Q: What does PET-OMat-S (machine-learned potential) give for ordered Cu5Sn0.5Ge0.5 in C2/m, no. 12 (1.5 GPa) (remark: without LO-TO splitting)?
A: The highest phonon wavenumber at q = 0 (without LO–TO splitting) is 237 cm^-1.

As measured, NO2 (Im-3) has a highest zone-centre phonon of 1724 cm⁻¹ (Raman).
Task: estimate the HSE06+D3 result for NO2 in P-1, no. 2 (remark: without LO-TO splitting).
Answer: highest phonon wavenumber at q = 0 (without LO–TO splitting) 1899 cm^-1

Task: estimate the GGA-PBEsol result for ordered Mg0.5Cd0.5O in I-42d, no. 122 (remark: without LO-TO splitting).
Answer: highest phonon wavenumber at q = 0 (without LO–TO splitting) 539 cm^-1

In experiments on HfO2 (P21/c), the highest zone-centre phonon is 773 cm⁻¹ (Raman scattering).
Task: estimate the GGA-PBEsol result for HfO2 in P42/nmc, no. 137 (remark: without LO-TO splitting).
Answer: highest phonon wavenumber at q = 0 (without LO–TO splitting) 663 cm^-1

Task: estimate the PET-OMAD-S+D3(BJ) (machine-learned potential) result for Li4HgSb2 in R-3m, no. 166 (remark: without LO-TO splitting).
Answer: highest phonon wavenumber at q = 0 (without LO–TO splitting) 355 cm^-1

Q: What does PET-MAD-S 1.6 (machine-learned potential) give for Ga7P2As3Sb2 in R3m, no. 160 (remark: without LO-TO splitting)?
A: The highest phonon wavenumber at q = 0 (without LO–TO splitting) is 362 cm^-1.

Task: estimate the r²SCAN result for Re2Al in I4/mmm, no. 139 (remark: without LO-TO splitting).
Answer: highest phonon wavenumber at q = 0 (without LO–TO splitting) 351 cm^-1

Task: estimate the r²SCAN result for Ba2ZnSeO6 in Fm-3m, no. 225 (biaxially strained by -1.2% in the (001) plane) (remark: without LO-TO splitting).
Answer: highest phonon wavenumber at q = 0 (without LO–TO splitting) 646 cm^-1